Simulation summary

| formula | symmetry | case | method | remark | electron band mass [m0] | lab value |
|---|---|---|---|---|---|---|
| InGaTeS | R3m | Cm order with 100% unlike pairs | r2SCAN+D3(BJ) | - | 0.16 | - |
| rhombohedral CsLaOTe | R3m, no. 160 | - | PBEsol | - | 0.59 | - |
| bismuthinite (Bi2S3) | Pnma, no. 62 | +3% biaxial strain parallel to (100) | r2SCAN+D3(BJ) | - | 0.46 | Bi2S3 (Pnma): electron mass = 0.76 m_e (polycrystal, 3.4e+19 carriers per cm³, 295 K) |
| monoclinic HfZr2S3Se3 | Cm, no. 8 | (001) in-plane biaxial strain of +1.6%, no out-of-plane cell relaxation | rev-vdW-DF2 | doubtful | 0.64 | - |
| CdI2-type SiS2 | P-3m1, no. 164 | - | rMS-RPBEl | - | 0.39 | - |
| monoclinic B6As5Sb | Cm, no. 8 | +1% biaxial strain parallel to (001) | GFN1-xTB (tight binding) | - | 0.35 | - |
| trigonal Bi2Se3 | P31c, no. 159 | +1% biaxial strain parallel to (10-10) | r2SCAN+rVV10 | - | 0.26 | unstrained Bi2Se3 (R-3m): electron mass = 0.155 m_e |
| monoclinic CaMg2S3 | C2/c, no. 15 | - | r²SCAN | doubtful | 0.46 | - |